Simulation summary

- tetragonal CuKCs4O2Se (space group P4/mmm, tetragonal): DFT-PBEsol calculated maximum bandgap in the neighbourhood of the Fermi energy 0.797 eV, calculated E_LUMO − E_HOMO 0.797 eV
- orthorhombic ZnCd3Se2Te2 (space group Amm2, orthorhombic), neutral Zn vacancy defect, 32-atom supercell: DFT-HSE06 (remark: doubtful: the run may have ended in a false, metastable or unconverged electronic or spin state) calculated maximum bandgap in the neighbourhood of the Fermi energy 1.521 eV, calculated E_LUMO − E_HOMO 0.000 eV
- stannite-type HgCu2SiTe4, Br at the Te position, site fraction 1/16: DFT-HSE06 calculated maximum bandgap in the neighbourhood of the Fermi energy 0.748 eV, calculated E_LUMO − E_HOMO 0.000 eV
- tetragonal HgCd2MgSe4 (space group I-42m, tetragonal), Sb at the Hg position, site fraction 1/5: r²SCAN+D3(BJ) calculated maximum bandgap in the neighbourhood of the Fermi energy 1.070 eV, calculated E_LUMO − E_HOMO 0.000 eV
- cubic NiScLiSi (space group F-43m, cubic), neutral Ni vacancy defect, 32-atom supercell: PBEsol0 calculated maximum bandgap in the neighbourhood of the Fermi energy 1.000 eV, calculated E_LUMO − E_HOMO 1.000 eV
- triclinic Zn5HgSe6 (space group P1, triclinic), neutral Se vacancy defect (site 3 of 6), 24-atom supercell: DFT-HSE06 calculated maximum bandgap in the neighbourhood of the Fermi energy 1.744 eV, calculated E_LUMO − E_HOMO 1.744 eV
- trigonal ZrBaAs2O8 (space group P-3, trigonal), Ti at the As position, site fraction 1/6: DFT-PBEsol calculated maximum bandgap in the neighbourhood of the Fermi energy 4.149 eV, calculated E_LUMO − E_HOMO 0.000 eV
- trigonal Ga2In6Se7S (space group P3m1, trigonal), neutral In interstitial, 48-atom supercell: HSE06+D3(BJ) calculated maximum bandgap in the neighbourhood of the Fermi energy 0.974 eV, calculated E_LUMO − E_HOMO 0.000 eV
- monoclinic Cd4MgS3Se2 (space group Cm, monoclinic), Hg at the Cd position (site 4 of 4), site fraction 1/16: GW (G₀W₀@r²SCAN) calculated maximum bandgap in the neighbourhood of the Fermi energy 1.958 eV, calculated E_LUMO − E_HOMO 1.958 eV
- trigonal Al5GaP4As2 (space group P3m1, trigonal): MN15 calculated maximum bandgap in the neighbourhood of the Fermi energy 3.046 eV, calculated E_LUMO − E_HOMO 3.046 eV
- orthorhombic Bi2SrS4 (space group Cmcm, orthorhombic), As at the S position (next to 4 Bi), 4.17% As-doped: DFT-r2SCAN calculated maximum bandgap in the neighbourhood of the Fermi energy 0.508 eV, calculated E_LUMO − E_HOMO 0.508 eV
- monoclinic Ga4AsSb3 (space group Cm, monoclinic), neutral Ga vacancy defect (site 4 of 6), 32-atom supercell: mTASK calculated maximum bandgap in the neighbourhood of the Fermi energy 0.540 eV, calculated E_LUMO − E_HOMO 0.000 eV; vs measured: undoped GaAs0.25Sb0.75 (alloy, F-43m): band gap 0.68 eV (polycrystal, 300 K, optical)
- rhombohedral AuBa2O2I (space group R-3m, rhombohedral), neutral Au vacancy defect, 24-atom supercell: DFT-r2SCAN calculated maximum bandgap in the neighbourhood of the Fermi energy 2.496 eV, calculated E_LUMO − E_HOMO 0.000 eV
- monoclinic Ta2Ca2O7 (space group C2/m, monoclinic), vanadium at the Ta position, site fraction 1/6: DFT-HSE06 calculated maximum bandgap in the neighbourhood of the Fermi energy 5.093 eV, calculated E_LUMO − E_HOMO 5.093 eV
- monoclinic PbCs2SbH (space group P2_1/m, monoclinic): DFT-HSE06 calculated maximum bandgap in the neighbourhood of the Fermi energy 0.754 eV, calculated E_LUMO − E_HOMO 0.754 eV
- tetragonal LiO (space group P4_2/mnm, tetragonal), K at the Li position, site fraction 1/16: DFT (LDA) calculated maximum bandgap in the neighbourhood of the Fermi energy 3.015 eV, calculated E_LUMO − E_HOMO 3.015 eV; vs measured: undoped LiO (P63/mmc): optical gap 3.0 eV (powder, 295 K, UV/Vis diffuse reflectance)